DFT results

ScPbAsBr2 (P-6m2), on the lattice of ScPbPBr2 | HSE06 | computed lowest direct band-gap energy E_dir: 1.578 eV
Sc2AuAlGe2 (Pmm2) | MACE-MPA-0 (machine-learned potential) | ΔH_f: -0.6 eV per atom
AuInAs2 (P4/mmm) | PW91 (remark: doubtful: it includes the strain energy of another functional's geometry) | ΔH_f: 0.3 eV per atom
InGaAs2 (P3m1), -2% biaxial strain in the (10-10) plane | PET-OMat-S (machine-learned potential) | softest optical mode frequency at q = 0 (negative if unstable): 39.44 1/cm
MgCd2ZnO4 (P3m1) | PBEsol (remark: doubtful: it includes the strain energy of another functional's geometry) | ΔH_f: -1.6 eV per atom
AlBP2 (P-6m2) | LDA | volume: 19 Å3/atom
Y3BiO4Se2 (Amm2) | revPBE | direction-averaged hole mass m_h (harmonic mean): 0.627 mₑ
Cd4S3Te (P3m1), -1.2% biaxial strain in the (0001) plane | Stillinger-Weber (force field) | volume: 26 Å3/atom
TaNbW2 (P2/m), -2% uniaxial strain along [100] | PBEsol | longest Ta–neighbour distance in the first coordination sphere: 2.789 Å | mean transverse normal strain: 0.735 %
CuAlO2 (R-3m) | SevenNet-l3i5 (machine-learned potential) | volume: 10 Å3/atom; vs experimental value: volume 10.04 Å³/atom (diffraction)
In2O3 (Pbcn) | PBEsol | incompressibility: 174 GPa; vs experimental value: In2O3 (Ia-3): bulk modulus 184 GPa (powder, synchrotron XRD in diamond anvil cell at room temperature)
Ti (P6/mmm), at 2 GPa | rev-vdW-DF2 | mean Fermi speed: 2.338 10⁵ m/s
Co2CuAl (P3m1) | LAK | DOS within ~0.2 eV of E_F: 0.515 states/eV per atom | mean Fermi speed: 3.522 10⁵ m/s | DOS spin polarization near E_F: -41.98 % | highest spin magnetic moment among all atomic sites: 2.038 μB
CuAu-ordered GaInP2 (P-4m2), +0.8% biaxial strain in the (001) plane | HSE06@PBE | computed E_g: 1.7 eV; vs experimental value: unstrained GaInP2 (alloy, F-43m): band gap 1.9 eV (295 K)
hexagonal La2O3, -2% uniaxial strain along [1-100] | PET-MAD-S 1.6 (machine-learned potential) | volume: 16 Å3/atom; vs experimental value: unstrained La2O3 (Ia-3): volume 18.62 Å³/atom (diffraction)
LaLuO3 (P3m1), -0.8% biaxial strain in the (0001) plane | PBE (remark: doubtful) | average nearest-neighbor distance: 2.278 Å | shortest center-to-vertex distance in the Lu coordination polyhedron: 2.155 Å